cubic PPtRu [F4̄3m, cubic], +0.5% equibiaxial strain in (110) by DFT (PBEsol) → mean atomic volume 14.3 Å³/atom
chalcopyrite AgGaS₂ [I4̄2d, tetragonal], +1% axial strain in the [100] direction by SOGGA11 → mean atomic volume 22.7 Å³/atom; vs experiment: unstrained AgGaS2 (I-42d): volume 21.30 Å³/atom (diffraction)
rhombohedral O₃SbSc [R3m, rhombohedral] by DFT (r2SCAN) → mean atomic volume 14.9 Å³/atom
antiperovskite Ba3SnO [Pm-3m], at 4 GPa by N12 → mean atomic volume 29.1 Å³/atom; vs experiment: Ba3SnO (Pm-3m) at ambient pressure: volume 32.34 Å³/atom (diffraction)
orthorhombic Ge₂N₂O [Cmc2₁, orthorhombic], -1% axial strain in the [010] direction by DFT (PBEsol) → mean atomic volume 13.7 Å³/atom; vs experiment: unstrained Ge2N2O (Cmc21): volume 13.68 Å³/atom (diffraction)
tetragonal CGeSi [I4̄m2, tetragonal] by DFT (PBEsol) → mean atomic volume 13.8 Å³/atom
orthorhombic CoIr₂Ni₃Pd₂Si₄ [Pmm2, orthorhombic] by SevenNet-0 (machine-learned potential) → mean atomic volume 12.6 Å³/atom
CO2 [R-3c] by HSE06+D3 → mean atomic volume 15.2 Å³/atom; vs experiment: CO2 (Pa-3): volume 14.82 Å³/atom (150 K, diffraction)